When vacancy-ordered double perovskite Cs2PtCl6 (Fm-3m) is calculated with PBEsol, the a-axis length is 10.20 Å, the ρ_calc is 4.221 g/cm^3 and the mean nearest-neighbor separation is 2.609 Å. Experimentally, it has a = 10.19 Å (cubic, powder X-ray diffraction) and a density of 4.197 g/cm³.

We ran PBE on orthorhombic PtNiSi2 (Pmc21) and found that its a-axis length is 3.500 Å, its lattice parameter b is 11.71 Å, its unit cell dimension c is 5.401 Å, its ρ_calc is 9.298 g/cm^3, its mean nearest-neighbor separation is 2.357 Å and its minimum first-shell coordination distance d_min of Ni is 2.329 Å.

When tetragonal SrPbTi2O6 (P4/mmm) (at 9 GPa) is calculated with r2SCAN, the a-axis length is 3.864 Å, the unit cell dimension c is 7.735 Å, the ρ_calc is 6.994 g/cm^3, the mean nearest-neighbor separation is 2.088 Å, the minimum first-shell coordination distance d_min of O is 1.920 Å and the longest O–X distance (X = first-shell neighbor) is 1.947 Å.

We ran PBEsol on orthorhombic ordered W0.75Mo0.25O3 (Pmm2) (-1.5% uniaxial strain along [010]) and found that its a-axis length is 5.343 Å, its lattice parameter b is 10.44 Å, its unit cell dimension c is 3.969 Å, its ρ_calc is 6.293 g/cm^3, its mean nearest-neighbor separation is 1.814 Å and its minimum first-shell coordination distance d_min of O is 1.713 Å.

When orthorhombic ordered Hf0.5Zr0.5O2 (Pmmn) is calculated with PBEsol, the a-axis length is 3.576 Å, the lattice parameter b is 3.576 Å, the unit cell dimension c is 10.34 Å, the ρ_calc is 8.381 g/cm^3, the mean nearest-neighbor separation is 2.067 Å and the shortest distance between zirconium and a neighbouring atom is 2.070 Å.

When rhombohedral TlBiSe2 (R-3m) (-2.4% biaxial strain in the (0001) plane) is calculated with PBEsol, the a-axis length is 4.139 Å, the unit cell dimension c is 22.80 Å, the ρ_calc is 8.416 g/cm^3, the mean nearest-neighbor separation is 2.993 Å, the minimum first-shell coordination distance d_min of Tl is 3.184 Å and the longest Tl–X distance (X = first-shell neighbor) is 3.184 Å. Measurements on unstrained TlBiSe2 (rhombohedral, R-3m) find a = 4.24, c = 22.33 Å.

When rhombohedral YIn2GaO6 (R3) (-1% uniaxial strain along [1-100]) is calculated with PBE, the a-axis length is 5.463 Å, the unit cell dimension c is 14.59 Å, the ρ_calc is 6.349 g/cm^3, the mean nearest-neighbor separation is 2.079 Å, the minimum first-shell coordination distance d_min of Ga is 1.974 Å and the longest Ga–X distance (X = first-shell neighbor) is 2.145 Å.

We ran PBE on zinc-blende GaN (F-43m) (at 4.5 GPa) and found that its a-axis length is 4.510 Å, its ρ_calc is 6.061 g/cm^3, its mean nearest-neighbor separation is 1.953 Å and its Ga-site bond length averaged over the 4 nearest neighbours is 1.953 Å. Experiment gives GaN (cubic, F-43m) at ambient pressure a = 4.51 Å. Experiment gives GaN (zincblende, F-43m) at ambient pressure a density of 6.095 g/cm³.

We ran PBEsol on cubic La3YAl4O12 (Im-3m) (at 6 GPa) and found that its a-axis length is 7.429 Å, its ρ_calc is 6.525 g/cm^3, its mean nearest-neighbor separation is 2.010 Å, its minimum first-shell coordination distance d_min of O is 1.857 Å, its longest O–X distance (X = first-shell neighbor) is 1.857 Å and its relative volume change is -2.656 %.

We ran PBE on Co2Pd5Cu21 (P4/mmm) and found that its a-axis length is 3.714 Å and its unit cell dimension c is 25.56 Å.

When tetragonal ZnPbS2 (P4mm) is calculated with rev-vdW-DF2, the a-axis length is 4.851 Å, the unit cell dimension c is 3.855 Å, the ρ_calc is 6.164 g/cm^3, the mean nearest-neighbor separation is 2.559 Å, the minimum first-shell coordination distance d_min of Pb is 2.958 Å and the longest Pb–X distance (X = first-shell neighbor) is 3.249 Å.

We ran r2SCAN on SrO2 (I4/mmm) and found that its a-axis length is 3.545 Å, its unit cell dimension c is 6.691 Å, its ρ_calc is 4.723 g/cm^3 and its mean nearest-neighbor separation is 1.865 Å. Experiment gives it a = 3.56, c = 6.56 Å (C11 type) and a density of 4.78 g/cm³ (tetragonal, 298 K).

We ran PBEsol on a two-dimensional crystal of GeSe and found that its a-axis length is 3.945 Å, its lattice parameter b is 4.063 Å, its mean nearest-neighbor separation is 2.503 Å and its geometric thickness (center to center of the outermost atoms) is 2.642 Å.

We ran PBEsol on tetragonal ScAg2 (I4/mmm) and found that its a-axis length is 3.502 Å, its unit cell dimension c is 8.804 Å, its ρ_calc is 8.016 g/cm^3 and its mean nearest-neighbor separation is 2.877 Å. Measurements on ScAg2 (I4/mmm) find a = 3.519, c = 8.992 Å (MoSi2 type).

When GaAlAsBi (Pmm2) is calculated with PBE, the a-axis length is 4.290 Å, the lattice parameter b is 4.306 Å, the unit cell dimension c is 6.115 Å, the ρ_calc is 5.596 g/cm^3 and the mean nearest-neighbor separation is 2.593 Å.

We ran PBE on orthorhombic CsB2C6 (Amm2) (-1.6% uniaxial strain along [010]) and found that its a-axis length is 6.096 Å, its lattice parameter b is 5.018 Å, its unit cell dimension c is 9.111 Å, its ρ_calc is 2.700 g/cm^3, its mean nearest-neighbor separation is 1.656 Å and its minimum first-shell coordination distance d_min of C is 1.418 Å.

When B3 AlP (+0.8% biaxial strain in the (111) plane) is calculated with PBE, the a-axis length is 5.528 Å, the ρ_calc is 2.280 g/cm^3, the mean nearest-neighbor separation is 2.385 Å, the minimum first-shell coordination distance d_min of Al is 2.385 Å, the longest Al–X distance (X = first-shell neighbor) is 2.396 Å and the strain along the (111) plane normal is -0.405 %. Measurements on unstrained AlP (F-43m) find a = 5.467 Å and a density of 2.38 g/cm³ (298 K).

When rhombohedral NaCrSSe (R3m) is calculated with PBE, the a-axis length is 3.679 Å, the unit cell dimension c is 20.01 Å, the ρ_calc is 3.950 g/cm^3 and the mean nearest-neighbor separation is 2.578 Å.

When rhombohedral Ge2Si3C3Sn2 (R3m) is calculated with rev-vdW-DF2, the a-axis length is 3.320 Å, the unit cell dimension c is 53.16 Å, the ρ_calc is 4.937 g/cm^3 and the mean nearest-neighbor separation is 2.077 Å.

We ran PBEsol on orthorhombic ordered In0.75Al0.25Sb (Pmm2) and found that its a-axis length is 4.535 Å, its lattice parameter b is 9.069 Å, its unit cell dimension c is 6.386 Å, its ρ_calc is 5.428 g/cm^3, its mean nearest-neighbor separation is 2.737 Å and its minimum first-shell coordination distance d_min of In is 2.798 Å.

We ran rev-vdW-DF2 on hexagonal ordered Cd0.5Mg0.5Te (P-6m2) and found that its a-axis length is 4.634 Å, its unit cell dimension c is 15.39 Å, its ρ_calc is 4.548 g/cm^3 and its mean nearest-neighbor separation is 2.804 Å.

We ran PBE on tetragonal Ge2ZrTiO6 (P4/mmm) (at 6 GPa) and found that its a-axis length is 3.980 Å, its unit cell dimension c is 7.878 Å, its ρ_calc is 5.060 g/cm^3, its mean nearest-neighbor separation is 2.095 Å, its minimum first-shell coordination distance d_min of Ge is 2.692 Å and its longest Ge–X distance (X = first-shell neighbor) is 2.913 Å.

When cubic CoCu2 (Fm-3m) is calculated with PBEsol, the a-axis length is 5.432 Å, the ρ_calc is 7.707 g/cm^3 and the mean nearest-neighbor separation is 2.352 Å.

When orthorhombic Li4AlTaO6 (Amm2) is calculated with PBEsol, the a-axis length is 3.965 Å, the lattice parameter b is 10.33 Å, the unit cell dimension c is 6.177 Å, the ρ_calc is 4.356 g/cm^3, the mean nearest-neighbor separation is 1.871 Å and the minimum first-shell coordination distance d_min of Li is 1.919 Å.